crystal; symmetry; system; theory; remark; result; measured
rhombohedral Sc3O; R-3c; -; PBEsol; without LO-TO splitting; highest-frequency Γ mode without LO–TO splitting 370 cm⁻¹; -
Pt2AuCu; P4/mmm; on the lattice of Ni2AuCu; PBEsol; without LO-TO splitting; highest-frequency Γ mode without LO–TO splitting 296 cm⁻¹; -
MnCu2Al; Fm-3m; on the lattice of MnNi2Al; vdW-DF-C09; -; "N(E) within ~0.2 eV of EF 0.353 states/eV per atom; average vF 7.017 10⁵ m/s; near-EF spin polarization -5.48 %; largest atomic spin magnetic moment 3.098 μB"; unstrained MnCu2Al (Fm-3m): ordered moment 3.7 μB (for Mn, 77 K, neutron diffraction)
2H-SnS2; P-3m1; +4.5% shear strain between [11-20] and [1-100]; HSE06+D3(BJ); -; calculated VBM–CBM gap 2.07 eV; unstrained SnS2 (berndtite, P-3m1): band gap 2.1 eV
trigonal SrAg2O2; P-3m1; -; SevenNet-0 (machine-learned potential); -; "Voigt–Reuss–Hill shear modulus 26.26 GPa; VRH Young's modulus 71.48 GPa; C11 126.4 GPa; C12 65.88 GPa; C13 70.12 GPa; C33 107.9 GPa"; -
orthorhombic HfTiGe4; Amm2; -; HSE06; -; "N(E) within ~0.2 eV of EF 0.245 states/eV per atom; Voigt–Reuss–Hill shear modulus 81.30 GPa; VRH Young's modulus 199.3 GPa; ν_VRH 0.226; longitudinal acoustic velocity (polycrystalline average) 5.199 km s⁻¹; polycrystalline shear wave velocity 3.095 km s⁻¹"; -
monoclinic As4Se3Te3; Cm; -2% biaxial strain in the (100) plane; r2SCAN+D3(BJ); without LO-TO splitting; highest-frequency Γ mode without LO–TO splitting 241 cm⁻¹; -
tetragonal In2GaAlSb4; I-4; -; HSE06; -; calculated VBM–CBM gap 0.86 eV; -
Cu4ZnSn; F-43m; -; r2SCAN; -; "N(E) within ~0.2 eV of EF 0.198 states/eV per atom; unscreened plasma energy averaged over polarisation directions 5.792 eV; ρ0λ averaged over transport directions 14.69 10⁻¹⁶ Ω m²"; -
orthorhombic Sb4Se3; Pnma; -; HSE06+D3(BJ); -; ΔEf -0.08 eV atom⁻¹; -
AgSn5; Cmmm; -; AM05; -; N(E) within ~0.2 eV of EF 0.488 states/eV per atom; -
tetragonal CaPdGa2Ge; I4mm; -; LDA; -; N(E) within ~0.2 eV of EF 0.320 states/eV per atom; -
BiSe2; Ibam; -; vdW-DF3-opt1; -; mean atomic volume 27.8 A^3/atom; -
monoclinic NaIrSeS; Cm; -; HSE06; -; "ρ_calc 7.086 g cm⁻³; avg. NN distance rNN 2.538 Å; mean nearest-neighbour (NN) distance of sulfur for a coordination number of 3 2.423 Å; mean nearest-neighbour (NN) distance of selenium for a coordination number of 3 2.482 Å"; -
orthorhombic YHfZr2; Cmmm; -; PBEsol; -; "ρ_calc 7.928 g cm⁻³; avg. NN distance rNN 3.196 Å; a 6.443 Å; unit cell dimension b 9.150 Å; c-axis lattice parameter 3.196 Å; average Y-site bond length (12 nearest neighbors) 3.218 Å"; -
orthorhombic Mg3V2O8; Cmce; -; LDA; -; calculated VBM–CBM gap 3.29 eV; optical gap 3.85 eV (fundamental absorption boundary, optical absorption)